Task: estimate the PBE result for Cu substituting for Pt in Li2PtH4 (I4/mmm) (1 in 4) (remark: doubtful: it includes the strain energy of another functional's geometry).
Answer: substitutional energy 2.61 eV

Task: estimate the revPBE result for zinc-blende boron monophosphide(1 1 0) surface (8.0 Å slab).
Answer: calculated smallest direct gap 1.290 eV
In experiments on BP (F-43m), the smallest direct gap is 4.25 eV (film, photo- and electroreflectance).

Task: estimate the PBE result for a neutral Sn-on-Si antisite defect (SnSi) (site 2 of 2) in ordered Sn0.5Ge1.5SiN4 (Pm) (simulation box of 28 atoms).
Answer: average displacement of first-nearest-neighbor atoms away from the defect site 0.208 angstrom and maximum atomic displacement in the host lattice 0.489 angstrom

Q: What does PBEsol give for Li8SiGeO8 (Amm2)?
A: The average volume per atom is 9.6 Å3/atom.